Calculated properties

## NbSiAs (space group P4/nmm)
DFT-r2SCAN results
near-Fermi-level density of states (DOS, window half-width ≈ 0.2 eV): 0.184 states/eV per atom
polarization-averaged intraband plasma energy: 2.090 eV
unscreened plasma energy in the basal plane: 2.173 eV
product of resistivity and electron mean free path, averaged over directions: 53.56 10⁻¹⁶ Ω m²
ρλ figure of merit for basal-plane transport: 48.67 10⁻¹⁶ Ω m²

## Ta₃MoZn₂C₂ (space group P3m1)
DFT-r2SCAN results
volume per atom: 14.0 Å3/atom

## Pb₂CuO₂F₂ (space group I4/mmm), at the lattice parameters of Ba₂CuO₂F₂
DFT-PBEsol results
remark: without LO-TO splitting
ω_max(Γ): 554 cm-1

## LaScNi₂Ga₂ (space group P3̄m1), at the lattice parameters of LaScNi₂Sn₂
SCAN results
remark: doubtful: a control may not isolate what it is meant to, or may not be quite as described
near-Fermi-level density of states (DOS, window half-width ≈ 0.2 eV): 0.637 states/eV per atom

## barium cuprate (space group Cmcm)
DFT-PBEsol results
remark: without LO-TO splitting
ω_max(Γ): 568 cm-1

## PdAu₇ (space group Fm3̄m)
MACE-MPA-0 (machine-learned potential) results
K0: 140 GPa

## Ge₂Si (space group P6̄2m)
DFT-r2SCAN results
near-Fermi-level density of states (DOS, window half-width ≈ 0.2 eV): 0.422 states/eV per atom

## TiCu₂Ga (space group Fm3̄m)
PBEsol+SOC results
volume per atom: 13.1 Å3/atom

## AuPS₂ (space group Cm), uniaxial strain ∥ [001]: +2.4%
r2SCAN+D3(BJ) results
min. optical phonon freq. at Γ (imag. as negative): 92.58 cm-1

## L11 PtCu
vdW-DF-cx results
volume per atom: 13.6 Å3/atom

## V2Mn3Al (space group Cmmm), +1.6% uniaxial strain along [100], other dimensions held
DFT-r2SCAN results
remark: doubtful
magnetic moment: 0.68 Bohr magnetons per atom

## LiVSe3 (space group Cm)
r2SCAN+D3(BJ)-ATM results
volume per atom: 24.9 Å3/atom

## rock-salt SnAs (space group Fm-3m), at 1 GPa
PET-OMAD-S (machine-learned potential) results
GH: 30.18 GPa
Young's modulus (Voigt–Reuss–Hill average): 79.68 GPa
elastic modulus C11: 144.5 GPa
elastic modulus C12: 38.65 GPa
elastic modulus C44: 20.33 GPa
Poisson's ratio (Voigt–Reuss–Hill average): 0.320

## BaSrMg4Au2Ag2 (space group Amm2)
rVV10 results
volume per atom: 25.6 Å3/atom

## CdSiN₂ (space group R3̄m)
DFT-PBEsol results
volume per atom: 15.0 Å3/atom

## Sc2N (space group P63mc), +2.4% biaxial strain in the (11-20) plane
DFT-HSE06 results
calculated E_gap: 0.00 eV

## ordered Zn₀.₅Cd₀.₅Te (space group P4̄m2), superlattice with 3/3 periodicity
DFT-r2SCAN results
average κL at 300 K: 4.615 W m⁻¹ K⁻¹
κL perpendicular to c at 300 K: 5.090 W m⁻¹ K⁻¹
κph ∥ c at 300 K: 3.663 W m⁻¹ K⁻¹
average κL at 300 K (isotopically pure): 4.713 W m⁻¹ K⁻¹
experimental value: Zn0.5Cd0.5Te (alloy, F-43m): thermal conductivity = 2.473 W/(m K) (295 K, photopyroelectric diffusivity and effusivity)

## V₃Pd₂ (space group I4/mmm)
DFT-r2SCAN results
cell length a: 2.972 Å
lattice parameter c: 15.73 Å
density: 8.741 g/cm^3
mean nearest-neighbor separation: 2.566 Å
mean separation ⟨d⟩ between vanadium and its 8 closest neighbors: 2.563 Å

## Cu2GaTlS4 (space group I-42m)
DFT-PBEsol results
remark: without LO-TO splitting
ω_max(Γ): 353 cm-1

## Sr₂CaNi₃Si₆ (space group C2/m)
DFT-PBEsol results
volume per atom: 18.0 Å3/atom

## Rh₂PtNiAl₄ (space group R3̄m)
HSEsol results
min. optical phonon freq. at Γ (imag. as negative): 93.65 cm-1

## YCuSSe (space group Cmm2)
DFT-r2SCAN results
volume per atom: 21.9 Å3/atom

## RbRhTe₂ (space group P3̄m1)
B3LYP results
calculated E_gap: 1.45 eV

## AgCuAl2Se4 (space group I-42m)
DFT-HSE06 results
calculated E_gap: 1.78 eV